Within EAM (force field), monoclinic Co3Cu7 [C2/m] is found to have an average volume per atom of 11.6 A^3/atom.

Within DFT-PBEsol, tetragonal GeSnSTe [P4/mmm] (P = 4 GPa) is found to have an average volume per atom of 23.8 A^3/atom.

Within MACE-MPA-0 (machine-learned potential), K2GeF6 [P-3m1] is found to have an average volume per atom of 15.2 A^3/atom. Experimentally, it has a volume of 14.13 Å³/atom (diffraction).

Within DFT-r2SCAN, post-aragonite calcium carbonate is found to have an average volume per atom of 10.6 A^3/atom. Experiment gives CaCO3 (R-3c) a volume of 12.25 Å³/atom (diffraction).

Within DFT-PBEsol, Sc5InGaN7 [R3m] is found to have an average volume per atom of 11.1 A^3/atom.

Within SevenNet-l3i5 (machine-learned potential), rock-salt uranium monobismuthide is found to have an average volume per atom of 32.2 A^3/atom. Experimentally, it has a volume of 32.22 Å³/atom (diffraction).

triclinic Mn3Fe6Ni4Pd2 [P-1] was studied in PET-OMat-S (machine-learned potential), where its average volume per atom equals 11.6 A^3/atom.

Within DFT-r2SCAN, hexagonal SrAuAs [P-6m2] (-1.2% isotropic strain within the (0001) plane) is found to have an average volume per atom of 24.6 A^3/atom.

Within DFT-r2SCAN, FeAl12 [Im-3] is found to have an average volume per atom of 15.6 A^3/atom.

Within vdW-DF3-opt1, γ-nitrogen (N) is found to have an average volume per atom of 19.1 A^3/atom.

tetragonal Co5PtCu [I4mm] was studied in PET-OMat-S (machine-learned potential), where its average volume per atom equals 11.8 A^3/atom.

tetragonal TiTaSi [I4/mmm] was studied in DFT-PBEsol, where its average volume per atom equals 16.2 A^3/atom.

Within DFT-r2SCAN, delafossite silver aluminum oxide [R-3m] (ε_[1-100] = -1.6%, uniaxial) is found to have an average volume per atom of 10.9 A^3/atom. As measured, unstrained AgAlO2 (P63/mmc) has a volume of 11.09 Å³/atom (diffraction).

Within r2SCAN+SOC, rhombohedral Ti2GeN [R-3m] is found to have an average volume per atom of 12.9 A^3/atom.

Within DFT-HSE06, tetragonal SbGaO2S [P4mm] is found to have an average volume per atom of 15.4 A^3/atom.

Within DFT-PBEsol, InSbSTe2 [Imm2] is found to have an average volume per atom of 27.5 A^3/atom.